Relaxed structures from a DFT study of interstitial Cu in La2O3 (Ia-3)

They can include metastable forms and reference structures, such as a clean host or a free molecule. Learned potentials proposed many of the starting structures, and made any amorphous part.

A periodic cell (CuLa32O48, charge +1), relaxed in r2SCAN with forces of up to 0.13 eV/Å left:
81
Lattice="0 0 -11.3787 0 11.3787 0 11.3787 0 0" pbc="T T T"
O 7.306 4.22 -10.254
O 4.166 1.473 -10.247
O 1.601 7.205 -10.229
O 9.768 9.888 -10.246
O 1.152 4.164 -9.925
O 6.84 7.267 -9.931
O 4.566 9.818 -9.934
O 7.219 1.189 -9.824
O 10.467 1.423 -9.843
O 4.228 4.528 -9.812
O 9.923 6.839 -9.811
O 1.437 10.291 -9.794
Cu 0.504 0.343 -8.877
La 5.721 2.873 -8.897
La 11.36 8.506 -8.874
La 2.541 5.727 -8.555
La 3.333 0.008 -8.544
La 8.191 5.714 -8.549
La 8.845 11.369 -8.531
La 11.357 3.022 -8.179
La 5.71 8.525 -8.211
O 1.43 1.165 -7.381
O 9.894 4.616 -7.254
O 4.233 6.868 -7.282
O 7.163 10.223 -7.282
O 4.554 1.599 -7.176
O 6.845 4.127 -7.175
O 1.166 7.292 -7.166
O 10.246 9.837 -7.174
O 9.769 1.513 -6.854
O 1.596 4.255 -6.86
O 7.28 7.174 -6.858
O 4.146 9.924 -6.851
La 5.714 0.019 -5.688
La 11.348 0.041 -5.664
La 2.876 2.544 -5.712
La 8.521 3.208 -5.693
La 0.007 5.73 -5.675
La 5.692 5.704 -5.699
La 2.848 8.232 -5.702
La 8.543 8.871 -5.701
O 1.58 9.951 -4.561
O 7.274 1.487 -4.533
O 4.095 4.229 -4.547
O 9.79 7.168 -4.537
O 1.191 1.621 -4.274
O 10.224 4.125 -4.233
O 4.527 7.285 -4.241
O 6.868 9.804 -4.25
O 4.24 1.186 -4.13
O 7.139 4.546 -4.106
O 1.474 6.864 -4.114
O 9.925 10.245 -4.108
La 5.691 2.867 -3.175
La 0.012 8.527 -3.212
La 2.554 0.015 -2.884
La 8.193 0.021 -2.878
La 3.178 5.7 -2.853
La 8.859 5.693 -2.853
La 0.025 2.874 -2.544
La 5.7 8.54 -2.543
O 9.906 1.195 -1.632
O 1.473 4.531 -1.597
O 7.142 6.851 -1.606
O 4.259 10.24 -1.605
O 6.902 1.644 -1.454
O 4.504 4.1 -1.469
O 10.214 7.297 -1.488
O 1.219 9.744 -1.518
O 1.572 1.436 -1.207
O 9.811 4.231 -1.159
O 4.105 7.172 -1.167
O 7.295 9.932 -1.195
La 11.312 11.28 -0.221
La 5.732 0.02 -0.041
La 8.577 2.516 -0.012
La 2.825 3.155 0.001
La 0.021 5.728 -0.04
La 5.686 5.68 -0.024
La 8.52 8.201 -0.018
La 2.89 8.874 -0.028

A periodic cell (CuLa32O48, charge +3), relaxed in r2SCAN:
81
Lattice="0 0 -11.3787 0 11.3787 0 11.3787 0 0" pbc="T T T"
La 2.855 3.169 -11.362
La 5.692 11.359 -11.366
O 9.813 10.046 -10.279
O 4.117 1.473 -10.218
O 7.261 4.295 -10.214
O 1.52 7.159 -10.196
O 10.193 1.66 -9.939
O 1.159 4.089 -9.904
O 4.477 9.75 -9.931
O 7.133 1.202 -9.781
O 4.233 4.584 -9.795
O 1.506 10.316 -9.848
O 7.233 7.704 -9.65
O 9.701 7.288 -9.338
La 5.656 2.865 -8.862
La 0.213 8.628 -8.84
La 8.867 0.146 -8.639
La 3.18 0.033 -8.546
La 2.485 5.66 -8.508
Cu 8.52 8.537 -8.529
La 8.176 5.548 -8.411
La 0.016 2.825 -8.189
La 5.448 8.443 -8.212
O 7.34 9.783 -7.719
O 9.807 9.368 -7.403
O 1.436 1.107 -7.253
O 9.916 4.491 -7.277
O 4.157 6.754 -7.201
O 4.51 1.6 -7.149
O 6.855 4.029 -7.111
O 1.19 7.323 -7.123
O 4.143 9.914 -6.855
O 9.789 1.395 -6.839
O 1.554 4.218 -6.833
O 7.227 7.026 -6.773
La 5.628 0.058 -5.655
La 2.82 2.523 -5.689
La 11.355 5.713 -5.691
La 0.008 0.026 -5.623
La 8.546 3.14 -5.638
La 5.643 5.616 -5.639
La 2.844 8.192 -5.622
La 8.421 8.713 -5.519
O 7.242 1.455 -4.539
O 4.05 4.182 -4.458
O 9.767 7.127 -4.455
O 1.556 9.916 -4.538
O 1.099 1.542 -4.259
O 6.77 9.822 -4.264
O 4.232 1.109 -4.157
O 10.22 4.12 -4.218
O 4.525 7.239 -4.188
O 9.88 10.164 -4.162
O 1.452 6.848 -4.095
O 7.142 4.481 -4.043
La 0.011 8.527 -3.165
La 5.674 2.827 -3.144
La 8.203 0.033 -2.868
La 3.155 5.699 -2.829
La 8.849 5.656 -2.809
La 2.515 11.371 -2.842
La 0.001 2.863 -2.527
La 5.66 8.542 -2.507
O 9.909 1.207 -1.631
O 4.217 10.219 -1.579
O 6.837 1.573 -1.456
O 1.438 4.581 -1.514
O 7.167 6.902 -1.512
O 1.141 9.832 -1.484
O 4.575 4.152 -1.411
O 10.275 7.248 -1.41
O 1.62 1.512 -1.213
O 7.282 9.945 -1.22
O 9.811 4.24 -1.135
O 4.111 7.156 -1.134
La 8.623 8.357 -0.155
La 0.023 0.075 -0.034
La 8.51 2.555 -0.037
La 0.04 5.635 -0.015
La 5.66 5.669 -0.045
La 2.822 8.88 -0.05

A periodic cell (CuLa32O48, charge +3, atomic moments summing to 1.8 μB), relaxed in r2SCAN with forces of up to 0.22 eV/Å left:
81
Lattice="0 0 -11.3787 0 11.3787 0 11.3787 0 0" pbc="T T T"
La 5.683 0.001 -11.367
La 2.844 3.174 -11.371
La 0.038 5.659 -11.377
O 7.224 4.251 -10.281
O 4.098 1.479 -10.218
O 1.561 7.146 -10.184
O 9.511 9.832 -9.951
O 10.185 1.579 -9.915
O 1.164 4.093 -9.9
O 4.459 9.782 -9.941
O 7.113 1.221 -9.773
O 4.214 4.568 -9.817
O 7.119 7.571 -9.8
O 1.432 10.291 -9.827
O 9.799 7.138 -9.483
La 5.641 2.875 -8.866
La 0.175 8.573 -8.793
La 8.257 5.502 -8.558
La 3.158 0.033 -8.547
La 8.796 0.189 -8.493
La 2.513 5.662 -8.507
Cu 8.523 8.535 -8.525
La 5.494 8.501 -8.256
La 0.027 2.816 -8.188
O 7.251 9.935 -7.568
O 9.939 4.471 -7.277
O 9.928 9.499 -7.251
O 1.455 1.125 -7.235
O 4.504 1.601 -7.151
O 4.239 6.78 -7.224
O 6.864 4.113 -7.14
O 7.539 7.24 -7.103
O 1.21 7.288 -7.113
O 4.106 9.926 -6.868
O 9.824 1.442 -6.769
O 1.571 4.213 -6.836
La 5.629 0.034 -5.676
La 2.825 2.519 -5.679
La 5.68 5.641 -5.653
La 11.367 5.693 -5.682
La 0.02 0.006 -5.63
La 8.538 3.172 -5.649
La 2.865 8.198 -5.643
La 8.485 8.801 -5.497
O 7.233 1.465 -4.56
O 4.134 4.24 -4.551
O 9.77 7.123 -4.463
O 1.589 9.91 -4.512
O 1.117 1.543 -4.226
O 10.215 4.108 -4.204
O 4.555 7.245 -4.219
O 6.768 9.837 -4.243
O 4.224 1.128 -4.14
O 7.147 4.519 -4.08
O 1.468 6.846 -4.102
O 9.91 10.194 -4.11
La 5.681 2.836 -3.168
La 0.019 8.517 -3.16
La 8.184 0.042 -2.866
La 8.862 5.649 -2.807
La 3.164 5.696 -2.844
La 2.504 11.373 -2.826
La 11.367 2.858 -2.504
La 5.65 8.551 -2.514
O 9.901 1.171 -1.593
O 7.138 6.877 -1.562
O 4.203 10.225 -1.57
O 6.832 1.582 -1.47
O 1.443 4.564 -1.532
O 1.111 9.824 -1.457
O 4.55 4.148 -1.447
O 10.277 7.234 -1.431
O 4.079 7.162 -1.162
O 7.276 9.947 -1.21
O 1.533 1.453 -1.121
O 9.813 4.226 -1.112
La 8.562 8.269 -0.175
La 11.369 0.047 -0.021
La 8.506 2.52 -0.026
La 5.647 5.684 -0.044
La 2.8 8.873 -0.033

A periodic cell (CuLa32O48, charge -1), relaxed in r2SCAN:
81
Lattice="0 0 -11.3787 0 11.3787 0 11.3787 0 0" pbc="T T T"
La 2.865 8.859 -11.37
La 5.711 11.355 -11.357
O 9.916 9.924 -10.387
O 4.113 1.443 -10.214
O 7.279 4.19 -10.217
O 1.599 7.153 -10.229
O 10.229 1.596 -9.913
O 1.166 4.094 -9.927
O 9.927 6.686 -9.913
O 6.682 7.149 -9.925
O 4.543 9.794 -9.894
O 7.172 1.145 -9.796
O 4.223 4.492 -9.786
O 1.499 10.217 -9.79
La 5.698 2.822 -8.859
La 0.005 8.525 -8.888
La 3.172 0 -8.517
La 2.518 5.687 -8.548
La 8.177 5.683 -8.524
Cu 8.539 8.522 -8.548
La 8.887 11.376 -8.541
La 11.369 2.862 -8.206
La 5.691 8.544 -8.177
O 1.466 1.195 -7.279
O 9.893 4.54 -7.272
O 4.192 6.85 -7.279
O 6.838 4.09 -7.153
O 1.149 7.27 -7.172
O 4.52 1.596 -7.138
O 10.39 9.918 -7.141
O 7.137 10.389 -7.149
O 1.576 4.244 -6.852
O 9.786 1.496 -6.849
O 4.091 9.912 -6.838
O 7.15 7.141 -6.678
La 0.003 0.036 -5.68
La 2.843 2.533 -5.684
La 8.517 3.169 -5.686
La 5.651 5.682 -5.684
La 11.356 5.71 -5.712
La 2.825 8.208 -5.697
La 8.544 8.889 -5.693
La 5.68 0.004 -5.649
O 7.279 1.466 -4.492
O 4.074 4.222 -4.5
O 9.794 7.172 -4.543
O 1.595 9.927 -4.521
O 1.186 1.614 -4.219
O 10.213 4.112 -4.244
O 4.492 7.28 -4.222
O 6.85 9.786 -4.192
O 4.22 1.188 -4.071
O 7.138 4.52 -4.093
O 1.444 6.851 -4.114
O 9.913 10.228 -4.091
La 5.686 2.844 -3.153
La 0.001 8.548 -3.173
La 8.859 5.697 -2.865
La 2.533 0.001 -2.844
La 3.154 5.687 -2.844
La 8.207 11.368 -2.825
La 0.001 2.844 -2.532
La 5.687 8.518 -2.518
O 9.927 1.167 -1.595
O 1.467 4.502 -1.613
O 7.153 6.837 -1.599
O 4.244 10.213 -1.576
O 4.502 4.075 -1.466
O 10.217 7.278 -1.499
O 1.196 9.785 -1.466
O 6.853 1.575 -1.443
O 1.615 1.467 -1.187
O 9.785 4.223 -1.194
O 4.095 7.139 -1.167
O 7.272 9.892 -1.148
La 0.037 0.007 -0.005
La 8.549 2.515 0.001
La 2.844 3.155 0
La 0.006 5.684 -0.035
La 5.685 5.653 -0.006
La 8.526 8.177 -0.006

A periodic cell (CuLa32O48, charge -3), relaxed in r2SCAN with forces of up to 0.25 eV/Å left:
81
Lattice="0 0 -11.3787 0 11.3787 0 11.3787 0 0" pbc="T T T"
La 5.647 5.691 -11.374
La 11.357 5.694 -11.361
La 8.53 8.195 -11.371
La -0.001 0.074 -11.278
La 2.788 3.122 -11.329
O 4.177 1.483 -10.276
O 9.72 9.916 -10.295
O 7.226 4.264 -10.224
O 1.587 7.118 -10.241
O 9.96 1.85 -9.966
O 1.131 4.138 -9.907
O 6.823 7.27 -9.915
O 4.594 9.778 -9.919
O 1.636 10.092 -9.943
O 7.111 1.151 -9.809
O 4.198 4.522 -9.785
O 9.876 6.818 -9.814
La 5.699 2.837 -8.881
La 0.009 8.621 -8.807
La 8.927 0 -8.533
La 2.479 5.689 -8.532
La 8.206 5.689 -8.536
Cu 0.632 11.364 -8.521
La 3.271 11.376 -8.534
La 0.008 2.756 -8.259
La 5.701 8.543 -8.189
O 9.877 4.558 -7.256
O 4.198 6.859 -7.288
O 7.112 10.229 -7.26
O 6.824 4.109 -7.153
O 1.123 7.233 -7.167
O 1.639 1.295 -7.137
O 4.593 1.601 -7.149
O 9.957 9.533 -7.103
O 9.717 1.465 -6.778
O 1.586 4.261 -6.829
O 7.228 7.113 -6.849
O 4.181 9.897 -6.79
La 2.775 8.261 -5.75
La 11.376 11.303 -5.787
La 5.713 0.018 -5.682
La 2.836 2.53 -5.664
La 8.531 3.183 -5.696
La 5.646 5.694 -5.694
La 11.359 5.684 -5.707
La 8.456 8.808 -5.637
O 7.277 1.486 -4.504
O 4.103 4.259 -4.498
O 9.775 7.115 -4.505
O 1.57 9.912 -4.486
O 1.173 1.591 -4.202
O 10.207 4.104 -4.228
O 4.511 7.296 -4.247
O 6.794 9.839 -4.184
O 4.23 1.173 -4.085
O 7.124 4.545 -4.099
O 1.449 6.853 -4.108
O 9.884 10.165 -4.085
La 5.672 2.845 -3.162
La 11.362 8.545 -3.157
La 3.144 5.692 -2.851
La 8.85 5.692 -2.85
La 2.487 0.003 -2.841
La 8.227 0.001 -2.841
La 11.37 2.832 -2.538
La 5.677 8.533 -2.527
O 9.887 1.218 -1.607
O 1.452 4.529 -1.582
O 7.127 6.832 -1.589
O 4.232 10.206 -1.609
O 6.79 1.545 -1.505
O 10.206 7.272 -1.461
O 1.171 9.783 -1.491
O 4.513 4.092 -1.448
O 1.568 1.471 -1.194
O 9.775 4.262 -1.191
O 4.103 7.121 -1.197
O 7.277 9.894 -1.184
La 8.456 2.568 -0.054
La 2.838 8.851 -0.028
La 5.709 11.362 -0.01

A periodic cell (CuLa32O48, charge -2, atomic moments summing to 0.4 μB), relaxed in r2SCAN with forces of up to 0.16 eV/Å left:
81
Lattice="0 0 -11.3787 0 11.3787 0 11.3787 0 0" pbc="T T T"
La 2.85 3.148 -11.377
La 2.857 8.858 -11.361
La 8.499 8.198 -11.348
La 5.749 11.319 -11.317
O 9.966 9.906 -10.43
O 4.119 1.436 -10.21
O 7.285 4.188 -10.225
O 1.595 7.141 -10.233
O 9.904 6.639 -9.965
O 10.234 1.596 -9.925
O 1.171 4.079 -9.932
O 6.637 7.099 -9.903
O 4.508 9.79 -9.889
O 7.178 1.181 -9.79
O 4.219 4.48 -9.786
O 1.499 10.227 -9.785
La 5.705 2.829 -8.859
La 11.347 8.498 -8.869
La 2.522 5.687 -8.551
La 8.87 11.345 -8.57
La 3.167 0.001 -8.516
La 8.197 5.719 -8.495
Cu 8.535 8.532 -8.536
La 11.361 2.856 -8.208
La 5.721 8.569 -8.197
O 1.469 1.205 -7.28
O 9.889 4.505 -7.277
O 4.19 6.839 -7.281
O 1.18 7.276 -7.179
O 10.431 9.967 -7.162
O 4.518 1.608 -7.134
O 6.833 4.091 -7.142
O 7.162 10.431 -7.101
O 1.568 4.251 -6.857
O 9.783 1.498 -6.84
O 4.092 9.925 -6.833
O 7.101 7.162 -6.636
La 0.002 0.05 -5.678
La 2.839 2.54 -5.691
La 8.514 3.168 -5.687
La 5.639 5.677 -5.685
La 11.317 5.748 -5.75
La 2.831 8.208 -5.707
La 8.568 8.868 -5.72
La 5.679 0.002 -5.639
O 7.283 1.468 -4.482
O 4.061 4.214 -4.492
O 9.791 7.179 -4.507
O 1.609 9.932 -4.519
O 10.21 4.12 -4.251
O 1.197 1.624 -4.214
O 4.481 7.28 -4.22
O 6.841 9.785 -4.189
O 4.215 1.195 -4.063
O 7.133 4.518 -4.08
O 1.437 6.854 -4.122
O 9.927 10.233 -4.092
La 0.003 8.55 -3.167
La 5.69 2.837 -3.149
La 8.857 5.706 -2.86
La 3.147 5.69 -2.85
La 2.542 11.375 -2.837
La 8.21 11.359 -2.829
La 11.377 2.85 -2.541
La 5.687 8.513 -2.522
O 9.935 1.169 -1.608
O 1.473 4.492 -1.625
O 7.141 6.832 -1.594
O 4.253 10.21 -1.566
O 4.491 4.062 -1.475
O 10.225 7.282 -1.499
O 1.205 9.786 -1.468
O 6.857 1.566 -1.438
O 1.627 1.473 -1.196
O 9.785 4.219 -1.206
O 4.08 7.134 -1.168
O 7.276 9.887 -1.181
La 0.051 0.012 -0.001
La 8.551 2.518 -0.002
La 5.686 5.636 -0.01
La 0.009 5.685 -0.049

A periodic cell (CuLa32O48, atomic moments summing to 0.4 μB), relaxed in r2SCAN:
81
Lattice="0 0 -11.3787 0 11.3787 0 11.3787 0 0" pbc="T T T"
La 8.615 2.575 -11.336
La 11.324 5.647 -11.34
O 7.195 4.214 -10.315
O 9.766 9.897 -10.255
O 4.169 1.466 -10.248
O 1.589 7.194 -10.212
O 1.233 4.144 -9.916
O 6.844 7.257 -9.943
O 4.576 9.801 -9.934
O 7.224 1.191 -9.811
O 10.495 1.366 -9.834
O 4.225 4.535 -9.813
O 9.909 6.914 -9.791
O 1.452 10.283 -9.807
Cu 0.533 0.333 -8.854
La 5.711 2.877 -8.907
La 11.364 8.511 -8.872
La 8.239 5.643 -8.612
La 2.544 5.717 -8.554
La 3.345 11.374 -8.55
La 8.853 11.368 -8.535
La 11.28 3.064 -8.249
La 5.741 8.505 -8.216
O 1.446 1.152 -7.362
O 4.247 6.868 -7.288
O 7.171 10.218 -7.281
O 4.552 1.591 -7.178
O 6.852 4.111 -7.187
O 9.883 4.655 -7.161
O 1.176 7.303 -7.158
O 10.25 9.842 -7.167
O 9.758 1.517 -6.86
O 1.584 4.264 -6.868
O 7.298 7.163 -6.852
O 4.162 9.918 -6.852
La 5.724 0.02 -5.692
La 11.347 0.052 -5.664
La 2.853 2.548 -5.737
La 8.531 3.214 -5.688
La 0.015 5.723 -5.67
La 5.702 5.702 -5.714
La 2.86 8.231 -5.706
La 8.55 8.865 -5.702
O 4.084 4.231 -4.558
O 1.586 9.95 -4.565
O 7.273 1.487 -4.529
O 9.804 7.183 -4.526
O 1.192 1.622 -4.274
O 10.229 4.129 -4.229
O 4.533 7.283 -4.244
O 6.87 9.808 -4.248
O 4.242 1.184 -4.138
O 7.136 4.552 -4.115
O 1.482 6.88 -4.106
O 9.931 10.25 -4.096
La 5.692 2.873 -3.174
La 0.013 8.525 -3.19
La 2.555 0.015 -2.888
La 8.201 0.039 -2.862
La 3.161 5.697 -2.851
La 8.859 5.705 -2.855
La 0.014 2.877 -2.551
La 5.697 8.545 -2.545
O 9.915 1.198 -1.618
O 1.456 4.518 -1.585
O 7.132 6.865 -1.616
O 4.258 10.246 -1.602
O 6.88 1.638 -1.46
O 4.489 4.106 -1.483
O 10.205 7.29 -1.471
O 1.225 9.748 -1.517
O 1.576 1.431 -1.212
O 9.783 4.228 -1.233
O 4.086 7.182 -1.184
O 7.296 9.94 -1.197
La 11.312 11.278 -0.212
La 5.748 0.031 -0.036
La 2.826 3.152 -0.001
La 5.669 5.689 -0.031
La 8.52 8.206 -0.017
La 2.875 8.865 -0.021

A periodic cell (CuLa32O48, charge +2, atomic moments summing to 0.9 μB), relaxed in r2SCAN with forces of up to 0.10 eV/Å left:
81
Lattice="0 0 -11.3787 0 11.3787 0 11.3787 0 0" pbc="T T T"
O 4.18 1.479 -10.257
O 7.302 4.223 -10.259
O 1.599 7.229 -10.211
O 9.802 9.908 -10.23
O 1.135 4.176 -9.927
O 6.841 7.268 -9.931
O 4.576 9.813 -9.939
O 7.228 1.201 -9.83
O 10.518 1.385 -9.816
O 4.222 4.531 -9.821
O 9.923 6.837 -9.812
O 1.427 10.346 -9.681
Cu 0.418 0.324 -8.887
La 5.719 2.889 -8.899
La 11.339 8.469 -8.847
La 3.401 0.005 -8.551
La 2.549 5.728 -8.558
La 8.183 5.721 -8.553
La 8.803 11.358 -8.517
La 11.337 3.093 -8.181
La 5.715 8.512 -8.205
O 1.405 1.064 -7.475
O 9.894 4.636 -7.25
O 4.233 6.864 -7.285
O 7.16 10.219 -7.275
O 4.554 1.596 -7.171
O 6.851 4.129 -7.174
O 1.163 7.272 -7.156
O 10.252 9.857 -7.174
O 9.79 1.521 -6.89
O 1.581 4.217 -6.874
O 7.283 7.172 -6.853
O 4.161 9.918 -6.85
La 5.715 0.003 -5.672
La 2.894 2.55 -5.704
La 8.518 3.204 -5.69
La 0.011 5.728 -5.652
La 5.69 5.706 -5.698
La 2.855 8.231 -5.703
La 8.543 8.862 -5.695
La 11.329 0.035 -5.631
O 4.085 4.219 -4.554
O 1.577 9.951 -4.555
O 7.275 1.483 -4.542
O 9.8 7.17 -4.533
O 1.197 1.623 -4.294
O 10.217 4.127 -4.236
O 4.526 7.283 -4.238
O 6.877 9.796 -4.245
O 4.245 1.193 -4.128
O 7.141 4.549 -4.111
O 1.479 6.863 -4.11
O 9.93 10.24 -4.091
La 5.699 2.879 -3.171
La 0.019 8.515 -3.207
La 2.57 0.009 -2.895
La 8.188 0.021 -2.888
La 3.182 5.7 -2.852
La 8.855 5.7 -2.848
La 0.022 2.89 -2.557
La 5.705 8.536 -2.545
O 9.903 1.202 -1.633
O 1.474 4.527 -1.6
O 7.144 6.86 -1.601
O 4.262 10.236 -1.605
O 6.906 1.653 -1.458
O 4.497 4.098 -1.466
O 10.21 7.312 -1.484
O 1.224 9.74 -1.491
O 1.551 1.417 -1.214
O 9.815 4.238 -1.16
O 4.097 7.179 -1.157
O 7.306 9.941 -1.193
La 11.283 11.26 -0.316
La 5.738 0.024 -0.051
La 0.025 5.742 -0.054
La 8.55 2.543 -0.032
La 2.819 3.152 0.001
La 5.69 5.682 -0.03
La 8.517 8.204 -0.015
La 2.912 8.862 -0.025

A periodic cell (CuLa32O48, charge +3), relaxed in r2SCAN with forces of up to 0.15 eV/Å left:
81
Lattice="0 0 -11.3787 0 11.3787 0 11.3787 0 0" pbc="T T T"
O 4.055 1.501 -10.248
O 7.304 4.158 -10.2
O 1.602 7.181 -10.234
O 9.841 9.922 -10.242
O 6.906 7.207 -9.968
O 10.196 1.603 -9.932
O 1.164 4.134 -9.929
O 4.54 9.835 -9.948
O 4.226 4.615 -9.821
O 9.949 6.849 -9.813
O 1.441 10.209 -9.849
O 6.835 0.853 -9.239
La 5.665 3.013 -8.878
La 0.01 8.515 -8.879
La 3.018 0.062 -8.701
La 2.509 5.721 -8.552
La 9.039 -0.001 -8.534
La 8.275 5.675 -8.54
La 5.713 8.347 -8.33
La 0.03 2.882 -8.211
Cu 5.806 11.336 -7.994
O 7.159 10.177 -7.457
O 1.521 1.194 -7.281
O 4.761 1.422 -7.285
O 9.943 4.52 -7.268
O 4.23 6.888 -7.272
O 1.193 7.301 -7.151
O 6.846 4.135 -7.149
O 10.243 9.819 -7.146
O 4.54 10.228 -7.1
O 7.314 7.17 -6.897
O 9.855 1.477 -6.839
O 1.632 4.22 -6.846
La 0.041 0.034 -5.673
La 2.882 2.539 -5.702
La 8.55 3.17 -5.692
La 0.025 5.687 -5.711
La 5.734 5.722 -5.668
La 2.852 8.197 -5.685
La 8.604 8.832 -5.691
La 5.694 11.341 -5.231
O 9.828 7.19 -4.574
O 1.697 9.971 -4.593
O 7.302 1.434 -4.45
O 4.153 4.232 -4.549
O 1.248 1.658 -4.273
O 10.23 4.126 -4.256
O 1.542 6.91 -4.191
O 4.545 7.33 -4.245
O 6.954 9.744 -4.176
O 7.185 4.546 -4.108
O 9.98 10.231 -4.101
O 4.253 1.238 -4.027
La 0.048 8.553 -3.193
La 5.749 2.93 -3.111
La 3.206 5.708 -2.873
La 8.902 5.726 -2.881
La 2.515 0.032 -2.814
La 8.311 11.371 -2.763
La 0.054 2.893 -2.568
La 5.731 8.502 -2.483
O 9.968 1.22 -1.609
O 1.48 4.574 -1.633
O 7.194 6.846 -1.602
O 4.267 10.248 -1.621
O 4.537 4.132 -1.482
O 10.261 7.304 -1.504
O 1.194 9.81 -1.495
O 6.918 1.621 -1.363
O 1.587 1.491 -1.172
O 9.814 4.246 -1.186
O 4.142 7.154 -1.169
O 7.289 9.942 -1.126
La 0.006 0.005 -0.054
La 5.652 0.003 -0.063
La 8.646 2.618 -0.064
La 5.728 5.676 -0.054
La 2.836 3.216 -0.028
La 0.039 5.732 -0.028
La 8.585 8.213 -0.018
La 2.858 8.849 -0.038

A periodic cell (CuLa32O48, charge +3), relaxed in r2SCAN with forces of up to 0.21 eV/Å left:
81
Lattice="0 0 -11.3787 0 11.3787 0 11.3787 0 0" pbc="T T T"
La 0.037 0.028 -11.345
La 5.637 5.788 -11.349
La 8.39 8.457 -11.292
La 2.881 8.907 -11.35
O 7.816 4.636 -10.578
O 4.095 1.462 -10.171
O 1.659 7.166 -10.164
O 9.805 9.945 -10.18
O 9.815 6.718 -9.977
O 10.241 1.59 -9.906
O 1.253 4.117 -9.939
O 6.844 7.398 -9.862
O 4.532 9.848 -9.898
O 7.155 1.25 -9.799
O 4.332 4.512 -9.751
O 1.441 10.19 -9.734
La 0.009 8.549 -8.853
La 5.636 2.781 -8.767
La 3.137 0.005 -8.491
La 8.868 0.043 -8.496
La 2.586 5.689 -8.462
La 8.224 5.788 -8.4
La 0.011 2.881 -8.214
La 5.669 8.608 -8.157
O 1.447 1.198 -7.254
O 6.89 4.146 -7.254
O 9.934 4.593 -7.259
O 4.221 6.897 -7.252
O 1.158 7.285 -7.152
O 10.231 9.804 -7.168
O 7.151 10.278 -7.247
O 4.52 1.619 -7.129
O 9.818 1.487 -6.855
O 1.6 4.247 -6.841
O 7.265 7.198 -6.773
O 4.063 9.956 -6.8
La 11.376 0.012 -5.694
La 2.823 2.53 -5.655
La 8.534 3.154 -5.733
La 0.042 5.7 -5.674
La 5.642 5.699 -5.714
La 2.831 8.228 -5.665
La 8.534 8.918 -5.676
La 5.671 0.01 -5.642
O 7.271 1.486 -4.535
O 4.096 4.24 -4.527
O 9.81 7.194 -4.506
O 1.513 9.886 -4.47
O 1.133 1.596 -4.194
O 10.182 4.112 -4.228
O 7.115 4.527 -4.192
O 4.544 7.288 -4.219
O 6.853 9.816 -4.2
O 4.206 1.18 -4.069
O 9.927 10.229 -4.082
O 1.454 6.879 -4.049
La 5.687 2.86 -3.166
La 0.012 8.575 -3.18
La 8.769 5.696 -3.062
La 8.203 0.043 -2.873
La 3.216 5.701 -2.863
La 2.513 11.374 -2.838
La 0.017 2.835 -2.549
La 5.681 8.565 -2.525
O 9.934 1.196 -1.566
O 1.52 4.484 -1.625
O 4.218 10.219 -1.584
O 6.851 1.602 -1.461
O 7.203 6.832 -1.478
O 4.579 4.154 -1.427
O 1.111 9.736 -1.409
O 1.612 1.451 -1.16
O 9.696 4.302 -1.191
O 9.961 6.945 -1.205
O 7.232 9.988 -1.181
O 4.108 7.174 -1.14
Cu 8.987 5.713 -0.138
La 5.646 0.052 -0.01
La 8.562 2.421 -0.013
La 2.929 3.125 -0.013
La 0.391 5.71 -0.022

A periodic cell (CuLa32O48, charge +2, atomic moments summing to 0.9 μB), relaxed in r2SCAN with forces of up to 0.21 eV/Å left:
81
Lattice="0 0 -11.3787 0 11.3787 0 11.3787 0 0" pbc="T T T"
La 8.527 2.53 -11.364
La 8.518 8.203 -11.373
La 11.369 11.368 -11.374
O 4.083 1.468 -10.2
O 1.55 7.157 -10.239
O 9.77 9.9 -10.228
O 7.05 4.38 -10.06
O 10.205 1.599 -9.92
O 1.15 4.108 -9.929
O 4.55 9.816 -9.924
O 7.165 1.16 -9.799
O 9.899 6.872 -9.803
O 6.673 7.132 -9.833
O 1.462 10.209 -9.806
O 4.236 4.529 -9.707
Cu 5.538 5.723 -8.982
La 11.375 8.561 -8.874
La 5.697 2.707 -8.806
La 8.893 0.013 -8.529
La 2.384 5.676 -8.547
La 3.146 11.362 -8.537
La 8.357 5.702 -8.45
La 0.01 2.814 -8.197
La 5.744 8.673 -8.202
O 4.481 6.62 -7.643
O 1.461 1.15 -7.265
O 7.182 10.283 -7.253
O 9.951 4.502 -7.242
O 1.192 7.278 -7.154
O 4.51 1.532 -7.129
O 6.84 4.131 -7.14
O 10.241 9.808 -7.148
O 4.107 9.857 -6.868
O 9.799 1.471 -6.839
O 1.569 4.217 -6.84
O 7.353 7.17 -6.846
La 11.374 0.02 -5.674
La 2.836 2.511 -5.682
La 8.54 3.156 -5.671
La 0.012 5.681 -5.661
La 2.789 8.257 -5.663
La 8.563 8.884 -5.677
La 5.682 11.368 -5.66
La 5.754 5.696 -5.633
O 4.12 4.238 -4.561
O 7.277 1.45 -4.526
O 9.82 7.165 -4.53
O 1.607 9.908 -4.529
O 4.498 7.303 -4.307
O 1.153 1.594 -4.204
O 10.215 4.106 -4.216
O 6.866 9.809 -4.22
O 4.218 1.146 -4.099
O 7.155 4.533 -4.079
O 1.449 6.877 -4.104
O 9.931 10.243 -4.073
La 5.681 2.808 -3.21
La 11.366 8.556 -3.145
La 3.126 5.679 -2.91
La 8.891 5.708 -2.88
La 2.506 0.016 -2.824
La 8.21 0.003 -2.819
La 5.676 8.582 -2.569
La 11.361 2.846 -2.505
O 1.435 4.534 -1.601
O 7.161 6.892 -1.649
O 4.224 10.217 -1.59
O 9.874 1.204 -1.522
O 4.473 4.05 -1.517
O 1.176 9.798 -1.45
O 6.858 1.623 -1.449
O 10.174 7.321 -1.439
O 4.117 7.118 -1.227
O 1.574 1.479 -1.136
O 9.732 4.259 -1.132
O 7.259 9.909 -1.145
La 5.734 5.621 -0.355
La 5.673 0.018 -0.022
La 2.813 3.154 -0.008
La 11.367 5.705 -0.025
La 2.857 8.847 -0.001
